Computed values

## LiGeP in R3m
PBEsol results
volume: 18.5 A^3/atom

## Sc2TiZn6 in P6/mmm
r²SCAN results
volume: 16.4 A^3/atom

## SrTlAlTeSe3 in Aem2
r²SCAN results
volume: 31.5 A^3/atom

## Li2YScS4 in P2/m
BLYP results
volume: 20.2 A^3/atom

## OsGa3 in P42/mnm
r²SCAN results
volume: 17.8 A^3/atom

## Sr2PdGa3 in P-6m2
vdW-DF3-opt1 results
volume: 24.3 A^3/atom

## Mg2LaHg2 in Fmmm
r²SCAN results
volume: 25.3 A^3/atom

## PbSc2S4 in R-3m
rVV10 results
volume: 23.2 A^3/atom
measured: PbSc2S4 (Pnma): volume 21.40 Å³/atom (diffraction)